formula  symmetry  case  functional  result  experiment
MoHfS4  P-6m2, hexagonal  -  PBE+D3(BJ)  elastic constant C44 9.23 GPa; Poisson's ratio (Hill average) 0.285  -
InSbSe3  R3m, rhombohedral  -  PET-OMAD-S+D3(BJ) (machine-learned potential)  elastic constant C44 21.71 GPa; Poisson's ratio (Hill average) 0.311  -
ordered AlSb0.5As0.5  P3m1, trigonal  -  PET-OMat-S (machine-learned potential)  elastic constant C44 27.20 GPa; Poisson's ratio (Hill average) 0.263; Vickers hardness (empirical estimate) 4.834 GPa; longitudinal speed of sound in a polycrystal 5.060 km/s; transverse speed of sound in a polycrystal 2.871 km/s; elastic Debye temperature 317.6 K  -
TiSiO4  R-3m  -  MACE-MPA-0 (machine-learned potential)  elastic constant C44 18.63 GPa  -
ordered AlSe0.5S0.5  P-6m2, hexagonal  -  PET-OMat-S+D3(BJ) (machine-learned potential)  elastic constant C44 9.47 GPa; Poisson's ratio (Hill average) 0.253  -
VZrN2  P4/mmm, tetragonal  -  MACE-MPA-0 (machine-learned potential)  elastic constant C44 82.00 GPa; Poisson's ratio (Hill average) 0.309; longitudinal speed of sound in a polycrystal 7.448 km/s; transverse speed of sound in a polycrystal 3.916 km/s; elastic Debye temperature 590.6 K  -
ordered In0.5Ga0.5Se  P63mc, hexagonal  -  PET-OMAD-S+D3(BJ) (machine-learned potential)  elastic constant C44 8.54 GPa; Poisson's ratio (Hill average) 0.300  -
YSi2TaO8  I-4, tetragonal  -  MACE-MPA-0 (machine-learned potential)  elastic constant C44 65.93 GPa; Poisson's ratio (Hill average) 0.308; longitudinal speed of sound in a polycrystal 7.243 km/s; transverse speed of sound in a polycrystal 3.812 km/s; elastic Debye temperature 583.5 K  -
ZnMnOS  P3m1, trigonal  -  SevenNet-l3i5 (machine-learned potential)  elastic constant C44 12.31 GPa; Poisson's ratio (Hill average) 0.389; longitudinal speed of sound in a polycrystal 4.952 km/s; transverse speed of sound in a polycrystal 2.110 km/s; elastic Debye temperature 276.0 K  -
AlZrN  P31m, trigonal  -  MACE-MPA-0 (machine-learned potential)  elastic constant C44 40.46 GPa  -
ZrN  Fm-3m, cubic  on the lattice of TiN  DFT (PBEsol)  elastic constant C44 127.2 GPa  -
ZnCoFe2  P4/mmm, tetragonal  -  PET-OMat-S (machine-learned potential)  elastic constant C44 103.0 GPa; Poisson's ratio (Hill average) 0.314  -
Al2InSc2N5  R-3m, rhombohedral  -  PET-MAD-S 1.6 (machine-learned potential)  elastic constant C44 142.9 GPa; Poisson's ratio (Hill average) 0.220; longitudinal speed of sound in a polycrystal 8.947 km/s; transverse speed of sound in a polycrystal 5.358 km/s; elastic Debye temperature 810.9 K  -
W2MoCrN4  P3m1  -  PET-OMat-S (machine-learned potential)  elastic constant C44 165.4 GPa; Poisson's ratio (Hill average) 0.254; longitudinal speed of sound in a polycrystal 6.710 km/s; transverse speed of sound in a polycrystal 3.853 km/s; elastic Debye temperature 595.0 K  -
CuAu-I-type GaSb0.5As0.5  -  -  SevenNet-l3i5 (machine-learned potential)  elastic constant C44 27.72 GPa; Poisson's ratio (Hill average) 0.292; Vickers hardness (empirical estimate) 3.528 GPa; longitudinal speed of sound in a polycrystal 3.895 km/s; transverse speed of sound in a polycrystal 2.111 km/s; elastic Debye temperature 234.9 K  -
Mg2MnLa  P4/mmm, tetragonal  -  MACE-MPA-0 (machine-learned potential)  elastic constant C44 41.87 GPa; Poisson's ratio (Hill average) 0.221; longitudinal speed of sound in a polycrystal 3.795 km/s; transverse speed of sound in a polycrystal 2.271 km/s; elastic Debye temperature 261.3 K  -
OsNbLi2O6  R3, rhombohedral  -  SevenNet-0 (machine-learned potential)  elastic constant C44 82.74 GPa  -
B2 ZnAu  Pm-3m, cubic  -  WC  elastic constant C44 54.98 GPa; Poisson's ratio (Hill average) 0.417  C44 66.6 GPa (single crystal, 0 K, resonant ultrasound spectroscopy)
Zn2BiBr  R-3m  -  DFT (PBE)  elastic constant C44 8.51 GPa  -
ZrTiS4  P-3m1  -  PBE+D3(BJ)  elastic constant C44 15.95 GPa; Poisson's ratio (Hill average) 0.198  -
VTaSi2  R-3m, rhombohedral  -  MACE-MPA-0 (machine-learned potential)  elastic constant C44 134.1 GPa; Poisson's ratio (Hill average) 0.274; longitudinal speed of sound in a polycrystal 5.120 km/s; transverse speed of sound in a polycrystal 2.857 km/s; elastic Debye temperature 383.4 K  -
GaAs  P63mc, hexagonal  on the lattice of InAs  GFN1-xTB (tight binding)  elastic constant C44 20.89 GPa; Poisson's ratio (Hill average) 0.153; longitudinal speed of sound in a polycrystal 3.642 km/s; transverse speed of sound in a polycrystal 2.331 km/s; elastic Debye temperature 250.8 K  unstrained GaAs (F-43m): longitudinal speed of sound 5.2 km/s (293 K), transverse speed of sound 3.35 km/s (single crystal, 300 K, piezoelectrically active shear mode), Debye temperature 350 K; unstrained GaAs (sphalerite, F-43m): Poisson's ratio 0.29
Cu  -  -  DFT (PBE)  elastic constant C44 77.73 GPa; Poisson's ratio (Hill average) 0.338; longitudinal speed of sound in a polycrystal 4.830 km/s; transverse speed of sound in a polycrystal 2.390 km/s; elastic Debye temperature 348.9 K  C44 75.6 GPa (single crystal, 293 K, adiabatic), Poisson's ratio 0.33 (polycrystal, cast), longitudinal speed of sound 4.76 km/s (polycrystal, 295 K), transverse speed of sound 2.298 km/s (298 K), Debye temperature 310 K (fcc, X-ray diffraction)
TaNbN2  P-6m2  -  PET-MAD-S 1.6 (machine-learned potential)  elastic constant C44 212.3 GPa  -